DFT results

CoNiGe2Si2 [No. 166]; SevenNet-0 (machine-learned potential); ΔEf: -0.3 eV per atom
ZrZnCu [No. 187]; PBEsol; DOS near EF (about ±0.2 eV): 0.587 states/eV per atom; mean carrier speed at the Fermi energy: 4.329 10⁵ m/s; free-carrier plasma energy averaged over all directions: 4.757 eV; c-axis Drude plasma frequency: 7.027 eV; ρ0λ averaged over transport directions: 10.99 10⁻¹⁶ Ω m²; in-plane ρλ product: 23.08 10⁻¹⁶ Ω m²
BaPtTlSn2 [Imm2]; PBEsol; cell volume per atom: 27 Å^3/atom
InSnI2Br [No. 8]; HSE06; density: 4.407 g cm⁻³; mean nearest-neighbour (NN) spacing: 3.048 Å; cell length a: 15.20 Å; lattice parameter b: 4.590 Å; c-axis lattice parameter: 12.98 Å; conventional-cell β: 109.2 °
InGa5Sb6 [No. 156], -3% biaxial strain parallel to (10-10), zero out-of-plane strain; PBEsol (remark: doubtful: differences from other cells or methods may come from unequal k-meshes, smearings or other settings); lowest zone-center optical phonon frequency (negative if imaginary): 19.90 1/cm
Hf5Co [No. 123]; HISS; DOS near EF (about ±0.2 eV): 0.760 states/eV per atom; Hill-averaged shear modulus GH: 56.16 GPa; Young's modulus (Voigt–Reuss–Hill average): 146.2 GPa; C11: 190.7 GPa; C12: 90.26 GPa; C13: 97.74 GPa
lanthanum sesquiselenide (La2Se3) [No. 164]; r2SCAN; cell volume per atom: 30 Å^3/atom
Ca2RuZn3 [No. 166]; r2SCAN+D3(BJ); DOS near EF (about ±0.4 eV): 0.460 states/eV per atom
CaPtLi2 [No. 123], in the CaPtAu2 lattice; rev-vdW-DF2 (remark: doubtful); mean carrier speed at the Fermi energy: 5.096 10⁵ m/s
Ta2Nb2AsSb3 [Pmm2]; PBEsol; theoretical energy gap: 0.0 eV
Ca3ZnN2O [No. 123]; PBEsol; ΔEf: -1.4 eV per atom
AgInGa4Te2S2Se4 [No. 3]; HSE06; frequency of the highest optical mode at Γ in the computed cell: 321.9 1/cm; ΔH_mix relative to AgInGa4S4Se4 (P-42m) and AgInGa4Te4Se4 (P-42m): -1.301 meV per atom
La2GeMoO8 [I-4], +0.8% biaxial strain in the (001) plane; PBEsol; theoretical energy gap: 2.6 eV
zinc aluminum selenide (ZnAl2Se4) [No. 111], uniaxial strain ε = +1.5% along [110]; EV93; average high-frequency dielectric constant: 5.732; static refractive index n(0) averaged over directions: 2.394
Ti2Ta5Nb [I4/mmm]; PET-OMAD-S (machine-learned potential); lowest zone-center optical phonon frequency (negative if imaginary): 47.49 1/cm
In2NP [No. 156], +1.5% biaxial strain parallel to (0001), zero out-of-plane strain; r2SCAN (remark: without LO-TO splitting); highest Γ-point phonon frequency: 530 1/cm
NbSiP [No. 129], shear strain of +1.5% between the [001] and [110] directions; r2SCAN; lowest zone-center optical phonon frequency (negative if imaginary): 113.8 1/cm
MgZrTeO6 [P312]; HSE06 (remark: without LO-TO splitting); highest Γ-point phonon frequency: 699 1/cm
B2 ruthenium monoaluminide [No. 221], uniaxial strain ε = -1.2% along [001]; TASK; DOS near EF (about ±0.2 eV): 0.711 states/eV per atom; mean carrier speed at the Fermi energy: 6.210 10⁵ m/s; free-carrier plasma energy averaged over all directions: 8.377 eV; ab-plane unscreened plasma frequency: 8.360 eV; c-axis Drude plasma frequency: 8.411 eV; ρ0λ averaged over transport directions: 5.473 10⁻¹⁶ Ω m²
AgPbBrCl2 [Pm]; PBEsol; cell length a: 5.648 Å; lattice parameter b: 4.329 Å; density: 4.767 g cm⁻³; mean nearest-neighbour distance of Cl: 2.589 Å
Y2PdAg [P4/mmm]; BLYP+U; cell volume per atom: 24 Å^3/atom
WCoPt [No. 44]; PET-OMat-S (machine-learned potential); lowest zone-center optical phonon frequency (negative if imaginary): 112.2 1/cm
Cs2SnHgBr6 [R-3]; PBEsol; ΔEf: -1.3 eV per atom
VRh [Pm-3m]; LDA; cell volume per atom: 13 Å^3/atom [experiment: VRh (P4/mmm): volume = 13.58 Å³/atom (diffraction)]